| formula | symmetry | system | experiment | theory | ionization energy [eV] |
|---|---|---|---|---|---|
| GaS | R$\bar{3}$m | two-dimensional (2D) nanosheet, layer number N = 1 | GaS (P63/mmc): ionisation energy 6.5 eV | PBE+D3(BJ) | 6.24 |
| wurtzite SiC | - | (10$\bar{1}$0)-oriented surface, d$_{slab}$ = 5.4 Å, hydrogen termination | - | PBE | 5.07 |
| Cd3SSeTe (100) surface | Imm2, No. 44 | slab thickness = 4.4 Å | - | r²SCAN | 5.62 |
| gamma-GaSe | - | two-dimensional (2D) nanosheet, 3L | GaSe (phase not stated): ionisation energy 5.4 eV | HSE06@PBE | 5.67 |
| InGaPAs | Cm | (010)-oriented surface, film thickness 4.1 Å | - | PBE | 5.29 |
| WMoS4 | Pm | sheet, 1 layer | - | HSE06@PBE | 5.97 |
| wurtzite AlP | P6$_3$mc | (11$\bar{2}$0)-oriented surface, film thickness 9.7 Å | - | HSE06 | 6.29 |
| zinc blende GaSb | F$\bar{4}$3m | (110)-oriented surface, film thickness 13.0 Å | ionisation energy 4.91 eV ((110) face) | r2SCAN+D3(BJ) | 4.70 |